Calculated properties

* Ir3 Sc1, thin film exposing the (111) face, thickness of about 9 Å, with substitution of the outermost Sc by Ti: r2SCAN work function 4.89 eV
* Al1 Ni1 Ru1 Ta1 (P4mm, no. 99), (1 1 0) face, t_film = 4.3 Å: PBE work function 4.48 eV
* Ga1 Mg1 N1 (P4/nmm, no. 129): SevenNet-l3i5 (machine-learned potential) volume 13.2 Å^3/atom
* Ni2 Pt1 (Immm, no. 71), (0 0 1) face, t_film = 11.6 Å: r2SCAN work function 4.37 eV
* wurtzite silicon carbide, (10-10) face, 13.4 Å slab, dangling bonds saturated with H: HSE06@PBE computed E_gap 3.60 eV; vs lab value: bulk SiC (2H, P63mc): band gap 3.2 eV
* Bi1 Ge1 Sb1 Te4 (R3m, no. 160), two-dimensional crystal, 1-layer: HSE06 (remark: doubtful) CBM depth below vacuum 4.22 eV
* orthorhombic zinc germanium nitride: LDA a-axis lattice constant 5.402 Å, b-axis lattice constant 6.340 Å, c lattice constant 5.143 Å, density 6.260 g/cm^3, mean nearest-neighbour distance 1.888 Å, shortest interatomic distance d_min 1.853 Å; vs lab value: a = 6.45, b = 5.462, c = 5.193 Å (ordered orthorhombic, wurtzite-derived, powder X-ray diffraction, on the paper's own axes)
* ordered ZnS0.5Se0.5 (P-4m2, no. 115), Al at the Zn position (next to 4 S), 1 in every 16 substituted: PBE energy of substitution 0.81 eV